First-principles data

1. rhombohedral TlLuO2 (space group R-3m, #166): r²SCAN, averaged at 300 K average hole effective mass 0.74 m0
2. trigonal HgTaO3 (space group P-31m, #162): HSE06 hybrid DFT average volume per atom 18.4 Å^3/atom
3. monoclinic Li2LaSiN3 (space group C2/m, #12): r2SCAN meta-GGA average volume per atom 12.9 Å^3/atom
4. trigonal Cs2LiScCl6 (space group P-3m1, #164): HSE06 hybrid DFT theoretical E_g^dir 5.47 eV
5. cubic ZrOSe (space group P213, #198): r2SCAN meta-GGA density ρ 6.19 g/cm3, energy relative to competing phases 34 meV atom⁻¹, cohesive energy per atom 6.31 eV/atom
6. tetragonal ScPd3H2 (space group I4/mmm, #139): r2SCAN meta-GGA ρ(300 K) for 8 nm × 8 nm wire from r2SCAN 26.1 micro-ohm cm
7. tetragonal LaHoO2Te (space group I4mm, #107): r2SCAN meta-GGA density ρ 7.49 g/cm3, energy relative to competing phases 27 meV atom⁻¹
8. rhombohedral MoZn9 (space group R3m, #160): r2SCAN meta-GGA (remark: the magnetic order is undecided) maximum on-site magnetic moment 0.47 μB, spontaneous magnetization 0.04 T, absolute spin polarisation at the Fermi level 9 %, energy by which FM order is favored over the best competing order 4.6 meV per magnetic atom
9. cubic NaBaCoH6 (space group F-43m, #216): r2SCAN meta-GGA formation energy from the elements -0.45 eV/atom
10. VO2(OH) (space group Cc): r²SCAN+rVV10 average volume per atom 9.5 Å^3/atom
11. orthorhombic SrCaPd (space group Pnma, #62): r2SCAN meta-GGA formation energy from the elements -0.49 eV/atom
12. rhombohedral Tl4BSe3Br (space group R3m, #160): at 0 K, PBEsol largest clamped electro-optic coefficient 9.35 pm/V, maximum clamped electro-optic figure of merit n³r 241.9 pm/V, highest ratio of constant-strain n³r to relative permittivity along the field 9.35 pm/V
13. LiCaVO4 (space group Cmcm): HSE06 hybrid DFT theoretical E_g^dir 5.30 eV
14. rhombohedral CsLuO2 (space group R3, #146): r2SCAN meta-GGA theoretical E_gap 2.99 eV
15. rhombohedral NaInZrBr6 (space group R3, #146): vdW-DF-cx density ρ 4.13 g/cm3
16. hexagonal ScSi2 (space group P6/mmm, #191): r2SCAN meta-GGA maximum phonon frequency ω_max at the Gamma point (no NAC) 447 cm⁻¹, frequency of the lowest-lying optical mode 139 cm⁻¹, root-mean-square vibrational frequency 251 cm⁻¹
17. orthorhombic LiPH2 (space group Imm2, #44): G0W0 with spin-orbit coupling theoretical E_gap 4.59 eV
18. rhombohedral NaYS2 (space group R-3m, #166): r²SCAN+rVV10 formation energy from the elements -2.16 eV/atom
19. Ca4Cu3In2P5 (space group P-6m2): HSE06 hybrid DFT theoretical E_gap 0.74 eV
20. tetragonal LiAgCl2 (space group P4/mmm, #123): r²SCAN+rVV10 theoretical E_gap 1.93 eV
21. rhombohedral SrCeN2 (space group R-3m, #166): r2SCAN meta-GGA average volume per atom 17.1 Å^3/atom [expt.: volume = 17.00 Å³/atom (diffraction)]
22. monoclinic RbNbB2O6 (space group Cm, #8): r2SCAN meta-GGA formation energy from the elements -2.70 eV/atom
23. tetragonal Li2NiF4 (space group I4/mmm, #139), compare: mixture: DFT-LDA DFT-LDA atomic volume 8.97 Å^3/atom, E_f (LDA) -2.540 eV/atom, maximum local magnetic moment (LDA) 1.43 μB
24. rhombohedral BiInSe3 (space group R3m, #160): HSE06+D3 theoretical E_g^dir 1.12 eV, density ρ 7.28 g/cm3, energy relative to competing phases -4 meV atom⁻¹